DFT results

crystal; symmetry; system; functional; volume per atom [Å³ per atom]; experimental value
rhombohedral CaMgTi2O6; R3; -; LDA; 10.7; -
orthorhombic Ta6NiPt3; Amm2; under biaxial strain of -1.5% in the (100) plane; PET-OMat-S (machine-learned potential); 16.5; -
monoclinic PbZn3TeSSe2; Cm; -; LDA; 24.4; -
cubic TiTaNb2; F-43m; -; BEEF-vdW; 17.9; -
tetragonal SrAuIn2Ge; I4mm; ε_[110] = +0.5%, uniaxial; rVV10; 26.3; -
monoclinic Sn2Ge3Si3; Pm; -; N12; 23.9; -
Ge2IBr3; P-3m1; -; r2SCAN+rVV10; 30.9; -
orthorhombic CaCo2SiSb; Fmm2; -; r2SCAN; 17.0; -
RbAlPH; P63mc; -; r2SCAN; 21.8; -
β-Ti; -; -; PBEsol; 16.5; volume 17.68 Å³/atom (298 K, diffraction)
tetragonal In4AlSb5; I-4m2; -; vdW-DF2; 38.4; -
rhombohedral CaGeO3; R-3; -; HSE06; 11.6; CaGeO3 (Pnma): volume 10.32 Å³/atom (diffraction)